DFT results

Calculations on ordered In0.4Al0.4Ga0.2P (C2) with GGA-PBEsol yield a volume per atom of 22.1 Å³ per atom. With LDA, we obtain for ordered Ge0.25Si0.75 (Cm) (uniaxial [100] strain of -0.5%) a computed E_g of 0.40 eV. With PBE+U, we obtain for Rb2Gd2Ti3O10 (I4/mmm) a volume per atom of 13.7 Å³ per atom. With PBE0, we obtain for a freestanding sheet of GeBiInTe4 (biaxial strain ε_∥ = +0.5%) a computed E_g of 1.42 eV. Calculations on ScAlN2 (R-3m) (+1% biaxial strain in the (11-20) plane) with GGA-PBE (remark: doubtful) yield a CBM effective mass of 0.38 m_0. Calculations on Cd2Zn3O5 (Immm) (at 4 GPa) with GGA-PBE yield a volume per atom of 11.8 Å³ per atom. As measured, unstrained CrTaO4 (alloy, P42/mnm) has a band gap of 2.82 eV (UV-vis diffuse reflectance). With HSE, we obtain for CrTaO4 (chromium tantalate) (Cmmm) (ε_biax = -1% in the (001) plane) (remark: doubtful: the step to a band edge, which was taken from another method's bands, may not hold here) a computed E_g of 2.30 eV. With GGA-PBEsol, we obtain for Pr2MgSnO6 (P4/mmm) (at 2.5 GPa) a volume per atom of 12.2 Å³ per atom. With GGA-PBE, we obtain for MnAsP4 (Pna2_1) a lattice parameter a of 9.739 Å, a cell parameter along the b axis of 5.579 Å and a length of lattice vector c of 7.034 Å. Calculations on GaAlO3 (I4/mcm) with MACE-MPA-0 (machine-learned potential) yield a formation energy from the elements of -2.14 eV atom⁻¹. Calculations on Zr2TiSSe5 (Cm) (at 4 GPa) with r²SCAN+D3(BJ) yield a lattice parameter a of 13.15 Å, a cell parameter along the b axis of 3.624 Å, a length of lattice vector c of 8.497 Å, a volumetric mass density of 5.554 g/cm3, an avg. NN distance r_NN of 2.552 Å and a minimum first-shell distance around Se of 2.550 Å. Calculations on HfCrFe2 (P4/mmm) (-3.6% uniaxial strain along [001], other dimensions held) with GGA-PBEsol (remark: without LO-TO splitting) yield an ω_max(Γ) of 297 cm^-1. Calculations on ordered Li0.75Na0.25 (Fm-3m) with GGA-PBEsol yield an electronic density of states near the Fermi level (within about 0.2 eV) of 0.466 states/eV per atom, a ⟨v_F⟩ of 8.196 10⁵ m/s, a Hill shear modulus of 3.79 GPa, a Young's modulus (Voigt–Reuss–Hill average) of 10.27 GPa, a stiffness matrix element C11 of 13.03 GPa and a stiffness matrix element C12 of 11.48 GPa. When unstrained Fe0.5Ni0.5 (alloy, Fm-3m) is measured, the saturation moment per atom is 1.69 μB (experimental value quoted from Swartzendruber et al.). With LDA, we obtain for L10 NiFe (P4/mmm) (ε_biax = -2% in the (001) plane) a total magnetic moment per atom of 1.47 μB/atom. Calculations on InGa3Al2N6 (Cm) with PET-OMAD-S+D3(BJ) (machine-learned potential) (remark: without LO-TO splitting) yield an ω_max(Γ) of 731 cm^-1. Experiment gives unstrained TiO2 (P42/mnm) a volume of 10.39 Å³/atom (diffraction). Calculations on rutile (titania) (uniaxial [001] strain of +2%) with MACE-MPA-0 (machine-learned potential) yield a volume per atom of 10.7 Å³ per atom.